HSEsol predicts that rhombohedral FeCuSe₃ (space group R-3, no. 148) has a max. atomic spin moment ms of 3.099 Bohr magnetons.
PBEsol+SOC gives rhombohedral KCrSe₂ (space group R-3m, no. 166) a max. atomic spin moment ms of 2.989 Bohr magnetons and a maximum on-site orbital magnetic moment (absolute value) of 0.003 Bohr magnetons.
GGA-PBEsol predicts that LaV2O6 (space group C2/m) (+3% biaxial strain in the (010) plane) has a max. atomic spin moment ms of 0.356 Bohr magnetons, an elastic strain energy of 5.494 meV atom⁻¹ and an avg. in-plane stress (+ = tension) of 2.054 GPa.
MS-B86bl gives tetragonal ErTi₂Ga₄ (space group I4/mmm, no. 139) a max. atomic spin moment ms of 2.742 Bohr magnetons.
r²SCAN predicts that SnB2VO6 (space group R-3) (-1.6% uniaxial strain along [0001]) has a max. atomic spin moment ms of 1.066 Bohr magnetons, an elastic strain energy of 0.934 meV atom⁻¹ and a σ_uniaxial (tensile > 0) of -1.414 GPa.
r²SCAN predicts that orthorhombic MoAg₂ (space group Immm, no. 71) (remark: doubtful) has a max. atomic spin moment ms of 1.020 Bohr magnetons.
ωB97X gives Li4CoSn2S7 (space group C2) a max. atomic spin moment ms of 2.579 Bohr magnetons.
r²SCAN gives hexagonal Y₃CoGaS₇ (space group P6₃, no. 173) (ferromagnetically ordered) a max. atomic spin moment ms of 2.427 Bohr magnetons.
LDA+U gives MnGeBr4 (space group C2/m) (on the lattice of MnGeCl4) a max. atomic spin moment ms of 4.533 Bohr magnetons.
MS-PBEl gives Ba2Fe2O5 (space group P4/mmm) (spins parallel) a max. atomic spin moment ms of 3.513 Bohr magnetons. Experiment gives BaFeO2.5 (monoclinic vacancy-ordered perovskite, P21/c) an ordered moment of 3.8 μB (for Fe, 300 K, neutron powder diffraction).
HSE predicts that cubic In₂MnZnF₆ (space group Fm-3m, no. 225) (-3% strain applied along the [110] axis) has a max. atomic spin moment ms of 4.437 Bohr magnetons.
SCAN0 gives trigonal chromium thiochloride (space group P3m1, no. 156) (at p = 6 GPa) a max. atomic spin moment ms of 3.076 Bohr magnetons.
PBEsol+U+D3(BJ) predicts that rhombohedral Li₃CuF₆ (space group R3, no. 146) has a max. atomic spin moment ms of 1.110 Bohr magnetons.
r²SCAN predicts that tetragonal Ba₄CuO₅ (space group I4/m, no. 87) has a max. atomic spin moment ms of 0.581 Bohr magnetons.
HSE gives trigonal NaLiCuF₆ (space group P-31c, no. 163) a max. atomic spin moment ms of 0.556 Bohr magnetons.
HSE gives monoclinic Cs₂PuO₂F₄ (space group C2/m, no. 12) a max. atomic spin moment ms of 2.258 Bohr magnetons.
rVV10 predicts that triclinic C₈H₁₂Cl₄N₄O₂V₂ (space group P-1, no. 2) (at p = 0.5 GPa) has a max. atomic spin moment ms of 0.673 Bohr magnetons.
PBEsol+U gives KNiGaF6 (space group P312) a max. atomic spin moment ms of 1.860 Bohr magnetons.
r²SCAN gives Na2ScTiO4 (space group P2/m) (+2.4% biaxial strain in the (001) plane, other dimensions held) a max. atomic spin moment ms of 0.844 Bohr magnetons, an elastic strain energy of 0.063 meV atom⁻¹ and an avg. in-plane stress (+ = tension) of 5.687 GPa.
r²SCAN gives cubic NpIn₃ (space group Pm-3m, no. 221) a max. atomic spin moment ms of 3.898 Bohr magnetons. As measured, it has an ordered moment of 1.5 μB (for Np, 4 K, Mössbauer spectroscopy).
vdW-DF2 gives grattarolaite (Fe₃PO₇) (remark: not the ground state) a max. atomic spin moment ms of 3.952 Bohr magnetons. Experiment gives it an ordered moment of 4.14 μB (for Fe, at 4.5 K, by neutron diffraction, on a powder).
HSE gives monoclinic CuP₂MoSe₆ (space group C2, no. 5) a max. atomic spin moment ms of 2.421 Bohr magnetons.
DFT-LDA predicts that rhombohedral TiMnO₃ (space group R3c, no. 161) (remark: not the ground state) has a max. atomic spin moment ms of 4.225 Bohr magnetons. Experimentally, it has an ordered moment of 3.9 μB (for Mn, at 2 K, by neutron diffraction).
LAK predicts that orthorhombic Ga₂CrTeO₈ (space group Cmmm, no. 65) ((001) biaxial strain, ε = -2.4%) has a max. atomic spin moment ms of 2.151 Bohr magnetons.
HSE gives Mo2Br7Cl (space group Cm) a max. atomic spin moment ms of 0.884 Bohr magnetons.
HSE gives CaMnCl4 (space group P2/m) a max. atomic spin moment ms of 4.582 Bohr magnetons.
vdW-DF2 gives trigonal CrGaF₆ (space group P-3, no. 147) a max. atomic spin moment ms of 2.775 Bohr magnetons.
vdW-DF-C09 gives monoclinic H₂MnO₂ (space group C2/m, no. 12) ((001) biaxial strain, ε = -1%) a max. atomic spin moment ms of 4.466 Bohr magnetons, an elastic strain energy of 1.006 meV atom⁻¹ and an avg. in-plane stress (+ = tension) of -1.696 GPa. In the lab, unstrained H2MnO2 (P-3m1) shows an ordered moment of 4.95 μB (powder, for Mn, low-temperature magnetic structure determination).
GGA-PBEsol predicts that orthorhombic Sr₃LaRuZnO₈ (space group Amm2, no. 38) ((100) biaxial strain, ε = +0.8%) has a max. atomic spin moment ms of 1.404 Bohr magnetons, an elastic strain energy of 1.010 meV atom⁻¹ and an avg. in-plane stress (+ = tension) of 1.647 GPa.
r2SCAN+rVV10 gives cubic Cs₂KCrF₆ (space group Fm-3m, no. 225) a max. atomic spin moment ms of 2.546 Bohr magnetons.
r2SCAN+rVV10 predicts that ReTe2Cl12 (space group P-1) (-2.4% uniaxial strain along [001]) has a max. atomic spin moment ms of 2.393 Bohr magnetons, an elastic strain energy of 1.576 meV atom⁻¹ and a σ_uniaxial (tensile > 0) of -0.674 GPa.
HSEsol gives tetragonal Cs₂CrClBr₅ (space group I4mm, no. 107) (↑↓↑↓ spin stacking of (001) planes) a max. atomic spin moment ms of 2.453 Bohr magnetons.